Calculated properties

ordered Cs0.75Rb0.25F (space group Cmmm, orthorhombic), under uniaxial strain of -1.5% in the [100] direction / PBE / V/N 27.3 Å³ per atom
wurtzite ZnSe (space group P6_3mc, hexagonal), +1.5% isotropic strain within the (0001) plane / PBEsol / V/N 22.9 Å³ per atom [experiment: unstrained ZnSe (P63mc): volume = 22.39 Å³/atom (diffraction)]
PbZrNAs (space group P3m1), at 4 GPa / LDA / V/N 20.1 Å³ per atom
OsRuAl4 (space group C2/m, monoclinic) / PBEsol / V/N 13.7 Å³ per atom